[SevenNet-0 (machine-learned potential)] CaCuOS (space group P4/nmm) (remark: without LO-TO splitting): highest optical phonon frequency at Γ = 476 cm⁻¹
[PET-MAD-S 1.6 (machine-learned potential)] Rb2Ag2SnSe4 (space group C222) (remark: without LO-TO splitting): highest optical phonon frequency at Γ = 228 cm⁻¹
[DFT (PBEsol)] PtCuAl2 (space group Cmme) (remark: without LO-TO splitting): highest optical phonon frequency at Γ = 407 cm⁻¹
[SevenNet-0 (machine-learned potential)] NbMn2Fe (space group P4/mmm) (remark: without LO-TO splitting): highest optical phonon frequency at Γ = 233 cm⁻¹
[rVV10] C18H12Cl4 (space group P-1) (remark: doubtful: the cell isn't fully relaxed; without LO-TO splitting): highest optical phonon frequency at Γ = 3136 cm⁻¹
[PET-OMat-S (machine-learned potential)] Sn3SeTe2 (space group P-3m1), on the lattice of Pb3SeTe2 (remark: without LO-TO splitting): highest optical phonon frequency at Γ = 123 cm⁻¹
[DFT (PBEsol)] minrecordite (CaZnC2O6) (remark: without LO-TO splitting): highest optical phonon frequency at Γ = 1410 cm⁻¹
[DFT (PBEsol)] TiVIr6 (space group P-6m2) (remark: without LO-TO splitting): highest optical phonon frequency at Γ = 263 cm⁻¹
[PET-OMat-S (machine-learned potential)] Cs2CdClI3 (space group Immm) (remark: without LO-TO splitting): highest optical phonon frequency at Γ = 139 cm⁻¹
[MACE-MPA-0 (machine-learned potential)] TaWCo3Al3 (space group Pmm2) (remark: without LO-TO splitting): highest optical phonon frequency at Γ = 374 cm⁻¹
[MACE-MPA-0 (machine-learned potential)] PtNi3Si2 (space group P-6m2) (remark: without LO-TO splitting): highest optical phonon frequency at Γ = 368 cm⁻¹
[MACE-MPA-0 (machine-learned potential)] W6IrRh (space group Pm-3) (remark: without LO-TO splitting): highest optical phonon frequency at Γ = 146 cm⁻¹
[DFT (PBEsol)] Fe5Hg (space group Cmmm) (remark: without LO-TO splitting): highest optical phonon frequency at Γ = 306 cm⁻¹
[WC] AlB2-type VB2 (space group P6/mmm), -2.4% biaxial strain in the (0001) plane (remark: without LO-TO splitting): highest optical phonon frequency at Γ = 1025 cm⁻¹
[DFT (PBEsol)] Zr6CrSb2 (space group P-62m) (remark: without LO-TO splitting): highest optical phonon frequency at Γ = 216 cm⁻¹
[MACE-MPA-0 (machine-learned potential)] MgSn3 (space group Pm-3m), on the lattice of LaSn3 (remark: without LO-TO splitting): highest optical phonon frequency at Γ = 110 cm⁻¹
[rVV10] C5H10N2O6 (space group P2_1) (remark: without LO-TO splitting): highest optical phonon frequency at Γ = 3517 cm⁻¹
[SevenNet-0 (machine-learned potential)] Fe6Pt5Ni (space group Immm) (remark: without LO-TO splitting): highest optical phonon frequency at Γ = 216 cm⁻¹
[DFT (PBEsol)] Sc4W3S (space group Cmmm) (remark: without LO-TO splitting): highest optical phonon frequency at Γ = 377 cm⁻¹
[PET-OMat-S (machine-learned potential)] Sc3Ti5C8 (space group R-3m) (remark: without LO-TO splitting): highest optical phonon frequency at Γ = 652 cm⁻¹
[BEEF-vdW] Sc3Cd2In (space group P4/mmm) (remark: without LO-TO splitting): highest optical phonon frequency at Γ = 183 cm⁻¹
[DFT (PBEsol)] Ga2Al4P5As (space group P3m1) (remark: without LO-TO splitting): highest optical phonon frequency at Γ = 466 cm⁻¹
[DFT (PBEsol)] FeIrNiGa (space group F-43m) (remark: without LO-TO splitting): highest optical phonon frequency at Γ = 217 cm⁻¹
[DFT (PBEsol)] Nb6NiAg (space group Pm-3) (remark: without LO-TO splitting): highest optical phonon frequency at Γ = 258 cm⁻¹
[DFT (PBEsol)] La3Ag3Si2Ge (space group P-62m) (remark: without LO-TO splitting): highest optical phonon frequency at Γ = 251 cm⁻¹
[PET-OMat-S (machine-learned potential)] NaCu2InTiSe4 (space group P-42m) (remark: without LO-TO splitting): highest optical phonon frequency at Γ = 322 cm⁻¹
[DFT (PBEsol)] Li2CdSiS2Se2 (space group C2) (remark: without LO-TO splitting): highest optical phonon frequency at Γ = 510 cm⁻¹
[hybrid DFT (HSE06)] CaPt2ZnSi (space group P4/nmm) (remark: without LO-TO splitting): highest optical phonon frequency at Γ = 389 cm⁻¹
[PET-OMat-S (machine-learned potential)] Mn4Se2STe (space group I-42m) (remark: not the ground state; without LO-TO splitting): highest optical phonon frequency at Γ = 270 cm⁻¹
[PET-MAD-S 1.6 (machine-learned potential)] YTaGa (space group P4/nmm) (remark: without LO-TO splitting): highest optical phonon frequency at Γ = 185 cm⁻¹
[rigid-ion Morse (force field)] layered LiCrO2, under uniaxial strain of +1.6% in the [0001] direction (remark: not the ground state; without LO-TO splitting): highest optical phonon frequency at Γ = 771 cm⁻¹ [experiment: unstrained LiCrO2 (R-3m): highest zone-centre phonon 589 cm⁻¹ (powder, Raman scattering at ambient conditions)]
[rev-vdW-DF2] Li2Bi2O2SSe (space group P4mm) (remark: without LO-TO splitting): highest optical phonon frequency at Γ = 473 cm⁻¹